First-principles data

Compound  Space group  System  experimental value  Functional  Remark  Result
ordered In<sub>0.5</sub>Ga<sub>0.5</sub>Sb  P3m1, No. 156  +2% (0001) biaxial strain  -  PET-OMat-S+D3(BJ) (machine-learned potential)  -  elastic strain energy 7.124 meV/atom; direction-averaged in-plane stress σ<sub>ip</sub> (positive for tension) 1.750 GPa
ordered Cd<sub>0.5</sub>Hg<sub>0.5</sub>Se  P3m1, No. 156  in the unit cell of CdHgS<sub>2</sub>  -  Stillinger-Weber (force field)  -  elastic stiffness coefficient c<sub>44</sub> 23.83 GPa; Poisson's ratio from the Hill-averaged bulk and shear moduli 0.337; polycrystalline longitudinal sound velocity 3.701 km s⁻¹; transverse sound velocity v<sub>t</sub> of the polycrystalline aggregate 1.836 km s⁻¹; Debye temperature (elastic) 209.8 K
Li<sub>4</sub>AgInPb<sub>2</sub>  R-3m, No. 166  -  -  PET-OMat-S (machine-learned potential)  -  elastic stiffness coefficient c<sub>44</sub> 12.45 GPa
wurtzite indium antimonide  P6<sub>3</sub>mc, No. 186  +1.2% (11-20) biaxial strain  InSb (P63mc): a = 4.571, c = 7.522 Å (nanostructure, X-ray diffraction); unstrained InSb (cubic, F-43m): density 5.775 g/cm³ (300 K)  DFT (PBE)  -  c-axis length 7.761 Å; mass per unit volume 5.358 g/cc; average nearest-neighbor distance ⟨d<sub>NN</sub>⟩ 2.869 Å; d<sub>min</sub>(Sb–first shell) 2.869 Å; longest Sb–X distance (X = first-shell neighbor) 2.893 Å; out-of-plane strain normal to (11-20) -0.811 %
Be<sub>3</sub>ZnO<sub>4</sub>  Amm2, No. 38  [001], [010] shear strain component = +1.2%  -  hybrid DFT (HSE06)  -  calculated minimum direct energy gap 5.531 eV
KIn<sub>2</sub>CrF<sub>10</sub>  Pmma, No. 51  -  -  PBE+U  -  maximum atom-resolved spin moment 2.920 μ_B
As<sub>2</sub>Sb<sub>2</sub>SeTe<sub>5</sub>  Pm, No. 6  -  -  HSE06@PBE  doubtful: the k-points may have missed a band edge, or a crossing of bands  calculated bandgap 0.37 eV
Ti<sub>2</sub>CSn MAX phase  P6<sub>3</sub>/mmc, No. 194  [11-20], [1-100] shear strain component = +2.25%  -  DFT (PBE)  doubtful: the k-mesh, or the interpolation on it, may be too coarse  average DOS within approximately ±0.2 eV of the Fermi level 0.488 states/eV per atom
sanmartinite (zinc tungstate)  -  +2% [010] uniaxial strain  -  PBE0@PBE  -  calculated minimum direct energy gap 5.319 eV
cubic perovskite sodium tantalate  -  -  NaTaO3 (perovskite, Pnma): band gap 3.96 eV  GW (G0W0 from PBE)  -  calculated bandgap 3.41 eV
ordered In<sub>0.25</sub>Ga<sub>0.75</sub>Sb  Amm2, No. 38  -  -  SevenNet-0 (machine-learned potential)  -  incompressibility 39 GPa
WIrO4  Pmmm  +1% uniaxial strain along [100]  -  DFT (PBE)  -  average DOS within approximately ±0.4 eV of the Fermi level 0.483 states/eV per atom
Ag5Pb2O6  P-31m  -  -  DFT (PBE)  -  average DOS within approximately ±0.4 eV of the Fermi level 0.103 states/eV per atom
Ag  P6/mmm  -  Ag (Fm-3m): volume 17.06 Å³/atom (diffraction)  CHGNet 0.3.0 (machine-learned potential)  -  V/N 18.3 A^3/atom
YCrGe<sub>3</sub>  P6<sub>3</sub>/mmc, No. 194  -  -  DFT (r2SCAN)  -  magnetization M 0.34 μB/atom
SiZrO<sub>4</sub>  P2<sub>1</sub>/c, No. 14  at 3 GPa  SiZrO4 (I41/amd) at ambient pressure: volume 10.93 Å³/atom (diffraction)  PET-OMat-S (machine-learned potential)  -  V/N 10.2 A^3/atom
Sn2SbBr  P-6m2  -  -  PET-OMAD-S (machine-learned potential)  -  incompressibility 37 GPa
ordered W<sub>0.5</sub>Mo<sub>0.5</sub>O<sub>3</sub>  P4mm, No. 99  +2% biaxial (001) strain at constant perpendicular cell length  -  MACE-MPA-0 (machine-learned potential)  -  elastic strain energy 15.66 meV/atom; direction-averaged in-plane stress σ<sub>ip</sub> (positive for tension) 8.384 GPa
GaAl<sub>2</sub>Sb<sub>3</sub>  Cc, No. 9  -  -  DFT (PBE)  -  calculated bandgap 0.96 eV
ordered Zr<sub>0.5</sub>Ti<sub>0.5</sub>O<sub>2</sub>  Cm, No. 8  +2.4% (010) biaxial strain  unstrained Zr0.5Ti0.5O2 (orthorhombic, Pbcn): density 5.15 g/cm³ (theoretical density from unit cell)  DFT (PBEsol)  -  lattice parameter a 12.99 Å; b-axis lattice constant 3.786 Å; c-axis length 6.947 Å; mass per unit volume 4.124 g/cc; average nearest-neighbor distance ⟨d<sub>NN</sub>⟩ 1.919 Å; d<sub>min</sub>(Ti–first shell) 1.798 Å
TiMoSi<sub>2</sub>  Pmm2, No. 25  -  -  DFT-LDA  without LO-TO splitting  maximum zone-center phonon frequency (no LO-TO splitting) 440 cm⁻¹
SnSSe  R3m, No. 160  -  -  PET-OMAD-S (machine-learned potential)  doubtful: it includes the strain energy of another functional's geometry  formation enthalpy -0.16 eV/atom
TiTaCo2Al8  Imm2  +3% biaxial strain in the (001) plane, other dimensions held  -  DFT (PBEsol)  -  magnetization M 0.06 μB/atom
rhenium diboride  Pmmn, No. 59  -  -  DFT-LDA  -  calculated bandgap 0.00 eV